Simulation summary

DFT-PBE run on vysotskite (PdS) finished: enthalpy of formation = -0.38 eV per atom [expt.: formation enthalpy = -75 kJ/mol (298 K, thermochemical tables)]
DFT-r2SCAN run on Th2Se5 [Pbcn] finished: atomic volume = 24.7 A^3/atom [expt.: volume = 24.07 Å³/atom (diffraction)]
vdW-DF3-opt2 run on As2O5 [P212121] finished: atomic volume = 12.4 A^3/atom [expt.: volume = 12.07 Å³/atom (diffraction)]
rVV10 run on CuFeSe2 [P-42m] finished: enthalpy of formation = -0.22 eV per atom
B3LYP run on Cs5P5Se12 [P-4], at the r2SCAN+rVV10 geometry finished: calculated smallest valence-to-conduction band separation at the same k-point = 2.77 eV [expt.: optical gap = 2.17 eV (approximate, absorption edge)]
B3LYP run on Na2O2 [P-62m] finished: atomic volume = 12.5 A^3/atom [expt.: volume = 12.40 Å³/atom (diffraction)]
B3LYP run on demicheleite-(I) (BiSI) [Pnma] (remark: it relaxed far from the starting structure) finished: atomic volume = 42.4 A^3/atom [expt.: volume = 29.62 Å³/atom (diffraction)]
revPBE run on rhombohedral Sb2Te3 [R-3m] (remark: it relaxed far from the starting structure; without LO-TO splitting) finished: highest optical phonon frequency at Γ = 165 cm-1 [expt.: highest zone-centre phonon = 165.3 cm⁻¹ (rhombohedral layered tetradymite type, single crystal, 300 K, Raman spectroscopy)]
r2SCAN+rVV10 run on orthorhombic SmCrO3 finished: enthalpy of formation = -3.25 eV per atom
vdW-DF2 run on rutile MnF2 [P4_2/mnm] finished: elastic tensor component C33 = 148 GPa, elastic tensor component C44 = 25.5 GPa, elastic tensor component C66 = 61.4 GPa [expt.: C33 = 167.6 GPa (rutile, single crystal, resonance frequency), C44 = 30.9 GPa (rutile, single crystal, resonance frequency), C66 = 69.7 GPa (295 K, average of earlier room-temperature measurements)]
revPBE run on cubic AlP finished: calculated smallest valence-to-conduction band separation at the same k-point = 3.06 eV [expt.: smallest direct gap = 3.62 eV (zincblende, 298 K)]
PET-OMat (a learned potential that was trained on PBE), at its own relaxed structure and not DFT's run on grossite CaAl4O7 finished: atomic volume = 12.8 A^3/atom [expt.: volume = 12.40 Å³/atom (diffraction)]
RPBE run on Eu3S4 [I-43d] finished: net magnetization = 2.71 μB/atom
DFT-r2SCAN run on Ni2HfGa [Fm-3m] finished: atomic volume = 13.6 A^3/atom [expt.: volume = 13.81 Å³/atom (diffraction)]
BEEF-vdW run on alpha-CaB4O7 finished: enthalpy of formation = -2.60 eV per atom [expt.: formation enthalpy = -798.8 kcal/mol (single crystal, 298 K)]
PBE+D3 run on Ca4GdO(BO3)3 [Cm] finished: unit-cell parameter a = 8.077 Å, length of lattice vector b = 16.023 Å, lattice constant c = 3.548 Å, ∠(a, c) = 101.20 ° [expt.: a = 8.105, b = 16.032, c = 3.56 Å (295 K, powder XRD, on the paper's own axes)]